Simulation summary

formula, symmetry, system, functional, remark, result, experimental value
rhodium metal, -, 6 GPa, PET-OMAD-S (machine-learned potential), -, V/N 13.2 Å³/atom, Rh (Fm-3m) at ambient pressure: volume = 13.75 Å³/atom (diffraction)
CaF2-type nickel disilicide, -, "under uniaxial strain of -3% in the [001] direction, other dimensions fixed", r²SCAN, without LO-TO splitting, highest-frequency Γ mode without LO–TO splitting 380 1/cm, -
HfZr2SnO8, #38, shear strain of +4.5% between the [001] and [100] directions, GGA-PBE, -, computed direct band gap 3.096 eV, -
WMo3Se4Te4, P3m1, -, r2SCAN+rVV10, doubtful: it includes the strain energy of another functional's geometry, E_form -0.44 eV per atom, -
B2 AuZn, Pm-3m, -, GGA-PBE, -, V/N 16.2 Å³/atom, volume = 15.58 Å³/atom (diffraction)
Sn3Pb6Si, #160, -, LDA, -, V/N 34.0 Å³/atom, -
Rb2InGaSe4, #121, -, AM05, -, V/N 30.1 Å³/atom, -
α-nickel(II) sulfide, -, uniaxially strained by -1% along [1-100], GGA-PBEsol, -, average strain perpendicular to the loading direction 0.419 %, -